Formula	Space group	System	Theory	Volume per atom [Å³ per atom]	experimental value
CsRbOsO2F4	Cm	-	DFT (PBEsol)	18	-
RbAlPH	P63mc	-1.5% biaxial strain in the (0001) plane	r2SCAN meta-GGA	21	-
MgLiNaCl4	P2/m	-	SCAN+rVV10	21	-
Zn3AlO4	I-42m	-	SG4	12	-
NiTiAs	P6_3/mmc	-	PET-OMat-S (machine-learned potential)	14	-
Cd3HgSe4	R3m	-	PET-OMat-S (machine-learned potential)	30	-
Mn7Pd	Fm-3m	-	MACE-MPA-0 (machine-learned potential)	12	-
SnGeSi4	I-4m2	-1.5% biaxial strain parallel to (001)	DFT (PBEsol)	22	-
Al2In3P3Sb2	Imm2	-	r2SCAN+D3(BJ)	26	-
PbSn2GeSe2Te2	Pm	-1.6% biaxial strain parallel to (001)	rVV10	30	-
BeTe	F-43m	-	r2SCAN meta-GGA	23	-
sodium bismuth sulfide (NaBiS2)	R-3m	-	BLYP	26	-
In2RbCsBr6	Cm	-	DFT (PBEsol)	42	-
HfTa2C2	Immm	-	HSE06 hybrid DFT	14	-
GaCuK2F6	C2/m	-	r2SCAN+D4	18	-
Cu2SiS3	Imm2	-	r2SCAN meta-GGA	17	-
Ti2MoZr6N3	C2/m	-	HSE06 hybrid DFT	17	-
Ba2ScSbO6	Fm-3m	-	DFT (PBEsol)	14	-
CuAlSiSe4	I-4	-	r2SCAN meta-GGA	23	-
Sn3Si4C3	Cm	-	DFT-LDA	16	-
Al3Hg2ZnSc6	Cmmm	-	HSE06 hybrid DFT	20	-
GaIn2Sc3N6	P3m1	-	r2SCAN+D3(BJ)	14	-
Au2Mo3	I4/mmm	-	DFT (PBEsol)	16	-
Ca3WO6	P21/c	-	r2SCAN meta-GGA	13	volume = 12.91 Å³/atom (diffraction)